DFT results

[PBE+D3(BJ)] ordered In0.25Ga0.75Se (Cm), sheet, N = 2 layers: directional harmonic mean hole mass ⟨1/m_h*⟩⁻¹ = 1.868 m_0
[r2SCAN meta-GGA] SnSi3CGe3 (Pmm2): a-axis length = 3.759 Å, b = 7.710 Å, cell parameter along the c axis = 5.349 Å
[PET-OMat-S (machine-learned potential)] TaWCo6 (P4/mmm), neutral W-on-Co antisite (next to 8 Co and 4 W), under -3.6% of biaxial strain in the (001) plane, 32-atom cell, from the pure elements: formation energy = 2.1 eV
[DFT (PBEsol)] ordered GaP0.25As0.75 (R3m), (11-20) face, film thickness 4.0 Å: electron affinity χ = 3.5 eV
[r2SCAN meta-GGA] Ni8CO (P4/mmm), neutral point defect B_{i}, 40 atoms/cell: net magnetic moment of the simulation cell (spin only) = 10.69 Bohr magnetons, largest local spin magnetic moment μ_spin = 0.817 Bohr magnetons
[non-SCC DFTB+LJ (tight binding)] BN (Fmm2), sheet, 4 layers: calculated minimum vertical band gap = 3.783 eV; vs observed: BN (hexagonal (h-BN), P63/mmc): smallest direct gap 6.45 eV (film, doped, 300 K, photocurrent excitation spectroscopy)
[DFT (PBE)] aluminum monophosphide (I-4m2), point defect Pb_{Al}, doped with 6.25% lead and biaxially strained by -0.8% in the (001) plane: net magnetic moment of the simulation cell (spin only) = 0.926 Bohr magnetons, largest local spin magnetic moment μ_spin = 0.094 Bohr magnetons
[RPBE] Cd2MgZnTe4 (P-42m): conduction-band effective mass = 0.10 m_0
[r2SCAN meta-GGA] GeBi2Sb2Te7 (P3m1), neutral point defect Te_{Bi} (site 2 of 2), 36-atom supercell, referenced to the pure elements (remark: doubtful: it includes the strain energy of another functional's geometry): formation energy = 1.5 eV
[HSE06@PBE] rubidium(I) oxide (R-3m), (10-11) face, film thickness 18.2 Å: IP = 2.9 eV
[DFT (PBEsol)] HfCoNiSi2 (I-4m2): enthalpy of formation = -0.8 eV atom⁻¹
[DFT (PBE)] CuPt-ordered InAs0.5Sb0.5, (11-20) face, film thickness 8.9 Å: electron affinity χ = 3.9 eV
[PBEsol+D3] wurtzite cadmium monosulfide, (11-20) face, film thickness 8.3 Å: calculated band gap = 2.1 eV; vs observed: bulk CdS (wurtzite, P63mc): band gap 2.42 eV (at Γ)
[DFT (PBE)] zinc blende ZnS: a-axis length = 5.445 Å, mass density = 4.009 g/cc, mean nearest-neighbour distance = 2.358 Å, average distance from Zn to its 4 nearest neighbors = 2.358 Å; vs observed: a = 5.409 Å (sphalerite, 298 K), density 4.088 g/cm³ (cubic, single crystal, 298 K)
[PET-OMat-S (machine-learned potential)] Nb6PbSi (Pm-3): enthalpy of formation = -0.1 eV atom⁻¹
[DFT (PBEsol)] TaNb2P3 (Cc): min. internuclear distance = 2.514 Å
[DFT (PBEsol)] beta-mercury(II) sulfide (F-43m), (110) face, film thickness 12.5 Å: mean nearest-neighbour distance = 2.490 Å, vertical distance between the film's topmost and bottommost nuclei = 10.75 Å, min. internuclear distance = 2.478 Å
[DFT (PBE)] BVS4 (I-4), (100) face, film thickness 10.1 Å (remark: doubtful: it includes the strain energy of another functional's geometry): specific surface energy = 0.2 J/m^2
[WC] Mn3Ir (P6_3/mmc), (10-10) face, film thickness 4.5 Å (remark: doubtful: it includes the strain energy of another functional's geometry): specific surface energy = 3.2 J/m^2
[r2SCAN meta-GGA] LiSiNO (Pca21), (100) surface, 7.9 Å film: IP = 6.2 eV
[EAM (force field)] TiW4 (C2/m), (110) face, film thickness 8.4 Å: specific surface energy = 2.7 J/m^2
[DFT (PBEsol)] rock salt columbium carbide, (001) face, film thickness 11.2 Å (remark: doubtful: it includes the strain energy of another functional's geometry): specific surface energy = 1.8 J/m^2; vs observed: NbC (Fm-3m): mean surface energy 2.35 J/m²
[r²SCAN+D3(BJ)] Bi6Te5SSe3, sheet (remark: doubtful): electron affinity χ = 5.0 eV
[DFT (PBEsol)] cuprostibite (dicopper antimonide), point defect Zn_{Cu} (9-fold site), 1 in every 16 substituted: electronic DOS in a window of about ±0.4 eV centered on the Fermi energy = 0.291 states/eV per atom